We ran GGA-PBEsol on GaAlN2 [P3m1, no. 156] (+2% biaxial strain in the (11-20) plane) and found that its hole mass (harmonic mean over directions) is 0.542 m_e, its shear modulus (Hill average) is 111.1 GPa, its Young's modulus (Hill average) is 274.6 GPa, its energy relative to the unstrained cell is 10.41 meV/atom and its mean in-plane stress, positive in tension is 7.786 GPa. When rock-salt BaSe (at 6 GPa) is calculated with optB88-vdW, the hole mass (harmonic mean over directions) is 0.396 m_e. We ran GGA-PBE on MgZnSSe [Pmm2, no. 25] (+0.8% biaxial strain in the (010) plane) and found that its hole mass (harmonic mean over directions) is 0.424 m_e, its energy relative to the unstrained cell is 0.819 meV/atom and its mean in-plane stress, positive in tension is 0.797 GPa. We ran r²SCAN on 2H-SiGe and found that its hole mass (harmonic mean over directions) is 0.183 m_e. We ran GGA-PBEsol on Mg2ZnO3 [I4/mmm, no. 139] (+2.25% biaxial strain in the (001) plane, other dimensions held) and found that its hole mass (harmonic mean over directions) is 0.882 m_e, its energy relative to the unstrained cell is 9.718 meV/atom and its mean in-plane stress, positive in tension is 7.559 GPa. We ran GGA-PBEsol on CdZnTe2 [P-4m2] and found that its hole mass (harmonic mean over directions) is 0.156 m_e, its shear modulus (Hill average) is 18.02 GPa, its Young's modulus (Hill average) is 47.86 GPa, its elastic constant C11 is 74.39 GPa and its elastic constant C12 is 25.20 GPa. When Al2PAs [P3m1, no. 156] (-2.4% biaxial strain in the (11-20) plane) is calculated with GGA-PBE, the hole mass (harmonic mean over directions) is 0.342 m_e, the energy relative to the unstrained cell is 12.34 meV/atom and the mean in-plane stress, positive in tension is -3.677 GPa. We ran revPBE+D3(BJ) on InAlN2 [R3m, no. 160] (+1.5% biaxial strain in the (0001) plane) and found that its hole mass (harmonic mean over directions) is 0.366 m_e. When InAl2N3 [P3m1] is calculated with GGA-PBE (remark: doubtful), the hole mass (harmonic mean over directions) is 0.528 m_e. We ran GGA-PBEsol on YAlN2 [P3m1, no. 156] (+1.5% biaxial strain in the (0001) plane) (remark: doubtful) and found that its hole mass (harmonic mean over directions) is 2.456 m_e. We ran GLLB-SC on InGaN2 [P3m1, no. 156] (+1.2% biaxial strain in the (0001) plane) and found that its hole mass (harmonic mean over directions) is 0.276 m_e. When hexagonal ZnS is calculated with LDA, the hole mass (harmonic mean over directions) is 0.406 m_e. In experiments on ZnS (P63mc), the hole mass is 0.49 m_e (in the basal plane, top). We ran GFN1-xTB (tight binding) on zinc-blende BP [F-43m] (+1.2% biaxial strain in the (001) plane) and found that its hole mass (harmonic mean over directions) is 0.229 m_e, its energy relative to the unstrained cell is 3.594 meV/atom and its mean in-plane stress, positive in tension is 3.929 GPa. When SnO2 [I-42d, no. 122] is calculated with mBJ (remark: doubtful), the hole mass (harmonic mean over directions) is 4.445 m_e. When CaAlSiH [P3m1, no. 156] (-2% biaxial strain in the (0001) plane) is calculated with GGA-PBEsol (remark: doubtful: the gap is so narrow that the bands may be inverted), the hole mass (harmonic mean over directions) is 0.280 m_e. We ran optB88-vdW on rock-salt BaS [Fm-3m] and found that its hole mass (harmonic mean over directions) is 0.577 m_e.